Computed values

Cd4Zn4S7Se [P3m1], on the lattice of Mg4Zn4S7Se by HSE06 hybrid DFT → calculated E_gap 1.93 eV
trigonal Mg₅Te₆Zn [P3̄1m], +2% uniaxial strain along [0001], other dimensions held by PET-MAD-S 1.6 (machine-learned potential) (remark: without LO-TO splitting) → top zone-centre optical mode 276 cm⁻¹
rhombohedral BeTe₂Zn [R3m], +1.5% biaxial strain in the (0001) plane by TASK → calculated E_gap 3.05 eV
tetragonal La₃Zn₂ [I4/mmm] by DFT (PBEsol) → DOS within ~0.2 eV of EF 1.014 states/eV per atom, GH 23.33 GPa, VRH Young's modulus 57.72 GPa, C11 64.57 GPa, C12 27.60 GPa, C13 25.19 GPa
cubic Cr₄GaPdS₈ [F4̄3m] by r2SCAN meta-GGA → volume per atom 17.9 A^3/atom
hexagonal GeNa₂SnZn₂ [P6̄m2] by HSE06 hybrid DFT → B0 38 GPa
trigonal Al₂Ni₃PdZr₂ [P3m1] by optB86b-vdW → DOS within ~0.2 eV of EF 0.679 states/eV per atom
hexagonal antiperovskite Ba₃NSb [P6₃/mmc] by HSE06 hybrid DFT → a-axis length 7.595 Å, unit-cell edge length c 6.663 Å, mass density 5.465 g/cm³, average nearest-neighbor distance ⟨dNN⟩ 2.893 Å; vs observed: a = 7.533, c = 6.644 Å (Guinier powder XRD)
WC-type niobium nitride, at 7.5 GPa by MN12-SX → DOS within ~0.2 eV of EF 0.024 states/eV per atom
LaGaAl [C2/m] by DFT (PBEsol) (remark: without LO-TO splitting) → top zone-centre optical mode 292 cm⁻¹
alpha-diplatinum silicide, +2% uniaxial strain along [001], other dimensions held by DFT (PBEsol) → ab-plane ρ × λ 16.88 10⁻¹⁶ Ω m², ρ0λ along c 6.468 10⁻¹⁶ Ω m², total energy per atom referenced to zero strain 5.331 meV atom⁻¹, uniaxial stress (tension positive) 5.445 GPa
orthorhombic Cu₂SnTe₃ [Imm2], +2% biaxial strain in the (010) plane by DFT-LDA → DOS within ~0.2 eV of EF 0.165 states/eV per atom, total energy per atom referenced to zero strain 6.811 meV atom⁻¹, average in-plane stress (tensile positive) 1.892 GPa